Calculated properties

Q: What does DFT (PBEsol) give for RbLaO2 in R-3m?
A: The bulk modulus is 72 GPa.

Q: What does DFT (LDA) give for LiBaBi in P63/mmc?
A: The bulk modulus is 33 GPa.

Task: estimate the MACE-MPA-0 (machine-learned potential) result for YCu in Pm-3m.
Answer: bulk modulus 71 GPa
When it is measured, the bulk modulus is 70.1 GPa (single crystal, from measured single-crystal elastic constants).

Q: What does DFT (PBEsol) give for Al3AsSb2 in P3m1?
A: The bulk modulus is 58 GPa.

Task: estimate the PET-OMAD-S (machine-learned potential) result for rocksalt zirconium monoboride.
Answer: bulk modulus 136 GPa

Task: estimate the DFT (PBEsol) result for rutile-type silicon dioxide (at a pressure of 16 GPa).
Answer: bulk modulus 368 GPa
When SiO2 (stishovite, P42/mnm) at ambient pressure is measured, the bulk modulus is 298 GPa (isothermal, Birch-Murnaghan fit with K' = 0.7, static compression X-ray diffraction).

Q: What does DFT (PBEsol) give for lithium carbodiimide (Li2CN2) in I4/mmm (-1% strain applied along the [001] axis)?
A: The bulk modulus is 52 GPa.

Task: estimate the DFT (PBEsol) result for BaMg2Si2 in I4/mmm.
Answer: bulk modulus 53 GPa

Task: estimate the DFT (PBEsol) result for magnesite (MgCO3) in R-3c.
Answer: bulk modulus 114 GPa
In the lab, it shows a bulk modulus of 112.34 GPa (magnesite, 298 K).

Q: What does PET-OMAD-S (machine-learned potential) give for CuAu-I AlGaAs2?
A: The bulk modulus is 65 GPa.

Task: estimate the PET-MAD-S 1.6 (machine-learned potential) result for TiOs in Pm-3m (on the lattice of HfOs).
Answer: bulk modulus 150 GPa

Task: estimate the PET-OMAD-S (machine-learned potential) result for sphalerite (zinc(II) sulfide).
Answer: bulk modulus 76 GPa
Experiment gives ZnS (F-43m) a bulk modulus of 76.6 GPa (β).